Calculated properties

SnSi3O8 (space group Immm) by PBE → formation energy -2.2 eV per atom
TiNiSi (space group F-43m) by PET-OMat-S (machine-learned potential) → formation energy -0.8 eV per atom
NaN3 (space group R-3m) by PBEsol → formation energy -0.2 eV per atom [lab value: formation enthalpy = 21.7 kJ/mol, or 0.0562 eV/atom (298.15 K)]
TiO2-II by LDA (remark: doubtful: it includes the strain energy of another functional's geometry) → formation energy -3.4 eV per atom [lab value: TiO2 (P42/mnm): formation enthalpy = -943.9 kJ/mol (298 K, CODATA review of thermochemical data)]
Ti2AlC MAX phase (space group P6_3/mmc) by r2SCAN → formation energy -0.8 eV per atom
Ru2Al3 (space group I4/mmm) by PBEsol → formation energy -0.7 eV per atom
WTiC (space group I-4m2) by r2SCAN → formation energy -0.4 eV per atom
Fe3Ag (space group Pm-3m) by MACE-MPA-0 (machine-learned potential) → formation energy 0.3 eV per atom
rock salt AgBr (space group Fm-3m) by PBEsol → formation energy -0.4 eV per atom [lab value: formation enthalpy = -24 kcal/mol (298 K)]
RuWMo2 (space group Fm-3m) by PET-OMAD-S (machine-learned potential) → formation energy 0.2 eV per atom
AlGa3P4 (space group P-43m) by PBEsol → formation energy -0.4 eV per atom
LaPd2Ge2 (space group I4/mmm) by r2SCAN+SOC (remark: doubtful: it includes the strain energy of another functional's geometry) → formation energy -0.9 eV per atom
GaAl2NP2 (space group P3m1) by PET-MAD-S 1.6 (machine-learned potential) → formation energy -0.6 eV per atom
ScInN2 (space group I-42d) by r2SCAN (remark: doubtful: it includes the strain energy of another functional's geometry) → formation energy -1.0 eV per atom
rock salt HgS by PET-OMAD-S (machine-learned potential) → formation energy -0.1 eV per atom [lab value: HgS (phase not stated): formation enthalpy = -58.16 kJ/mol (298 K)]
Li3Sb (space group Fm-3m) by MACE-MPA-0 (machine-learned potential) → formation energy -0.6 eV per atom
Ti4V2CN (space group P-3m1) by LDA (remark: doubtful: it includes the strain energy of another functional's geometry) → formation energy -0.7 eV per atom
B1 HfC by PET-OMat-S (machine-learned potential) → formation energy -1.0 eV per atom [lab value: formation enthalpy = -208 kJ/mol (298 K)]
LiRuGa2 (space group Fm-3m) by PET-OMAD-S (machine-learned potential) → formation energy -0.3 eV per atom
Ta2PtAl5 (space group P4/mmm) by r2SCAN → formation energy -0.3 eV per atom
TiWGe2 (space group P4mm) by PBE → formation energy -0.2 eV per atom
Cu3TaS4 (space group I-42m) by PET-MAD-S 1.6 (machine-learned potential) → formation energy -0.7 eV per atom
CaMgGe2O6 (space group R-3) by PBEsol → formation energy -2.3 eV per atom
K2Li2TeS (space group Imma) by r2SCAN+D3(BJ) (remark: doubtful: it includes the strain energy of another functional's geometry) → formation energy -1.4 eV per atom
LaCl3 (space group Fm-3m) by PBE → formation energy -2.1 eV per atom [lab value: LaCl3 (P63/m): formation enthalpy = -255.91 kcal/mol (298 K, solution calorimetry)]
Mg3InC (space group Pm-3m) by r2SCAN → formation energy 0.1 eV per atom
A-La2O3 by r2SCAN (remark: doubtful: it includes the strain energy of another functional's geometry) → formation energy -3.8 eV per atom [lab value: formation enthalpy = -428.5 kcal/mol (298 K)]
SrMg2As2 (space group P-3m1) by vdW-DF-C09 (remark: doubtful: it includes the strain energy of another functional's geometry) → formation energy -1.0 eV per atom
TiNbRu2 (space group P4/mmm) by TPSS (remark: doubtful: it includes the strain energy of another functional's geometry) → formation energy -0.5 eV per atom
Ti2Mg (space group P6_3/mmc) by PBEsol → formation energy 0.3 eV per atom
GaB2N2P (space group P3m1) by PBE → formation energy -0.3 eV per atom
VZr2CN2 (space group I4mm) by PBEsol → formation energy -1.3 eV per atom